Calculated properties

rhombohedral MnGe3Se4 (R3m, No. 160) by r2SCAN+rVV10 -> mass per unit volume 5.64 g/cm³, E_coh 3.66 eV atom⁻¹
cubic Ir4YSr (F-43m, No. 216) by r2SCAN -> enthalpy of formation -0.59 eV atom⁻¹
hexagonal LaHSe (P-6m2, No. 187), carriers: holes by PBEsol, with HSE06's band energies -> relative contribution of acoustic modes to the resistivity of holes, to the nearest 5% 5 %, hole density-of-states effective mass (HSE06 bands) 0.54 m_0
monoclinic W4Rb2O13 (P21/c, No. 14) by r2SCAN -> mean atomic volume 14.5 Å^3/atom
tetragonal AgZr2 (I4/mmm, No. 139) by r2SCAN -> mean atomic volume 21.3 Å^3/atom; vs measured: volume = 21.08 Å³/atom (diffraction)
CdAlSbTe (R3m) by r2SCAN -> energy relative to the most stable decomposition products 18 meV per atom
hexagonal ZnMg3 (P63/mmc, No. 194) by r2SCAN -> hyperbolic bandwidth 0.00 eV, chroma in the L*a*b* color space 1, CIELAB L* 94, CIE a* -1, color coordinate b* -1, smallest principal value of ħω_p 6.42 eV
cubic SnLiSb (F-43m, No. 216) by r2SCAN, for the best-conducting or the mean polarisation -> E_pl of the lowest plasmon mode (best-conducting or average polarization) 4.69 eV
Na2Li2SrP2 (R-3m) by HSE06 -> computed bandgap 1.79 eV
Pd3P (Pnma) by r2SCAN -> enthalpy of formation -0.51 eV atom⁻¹
orthorhombic YC2H (Cmcm, No. 63) by r2SCAN -> mean atomic volume 10.1 Å^3/atom
BaPd2Al2 (I4/mmm) by r2SCAN, from the optical spectrum -> plasma frequency of the Drude term 5.34 eV
cubic calcium metasilicate perovskite by HSE06 -> computed direct gap E_g^dir 6.93 eV
tetragonal Bi2BaLi2 (I4/mmm, No. 139) by r2SCAN+rVV10 -> mean atomic volume 27.8 Å^3/atom
hexagonal ZnIn2Se4 (zinc indium selenide) (P63mc, No. 186) by a calculation of effective masses (r2SCAN on HSE06+D3's structure, without spin-orbit coupling) -> effective hole mass m_h* along the direction of smallest mass 0.51 m_0, energy separation between the highest and second-highest valence bands at the VBM k-point 0.00 eV, closest approach in energy of the next band to the lowest conduction band in the vicinity of the CBM 0.63 eV, smallest separation ΔE_min to the next band for near-edge hole states 0.00 eV
monoclinic BaB2O4H2 (C2/m, No. 12) by r2SCAN -> high-frequency dielectric constant 2.71, lowest optical phonon frequency ω_opt(Γ) -118 cm^-1, frequency of the highest optical mode at the Γ point (LO–TO splitting included) 2972 cm^-1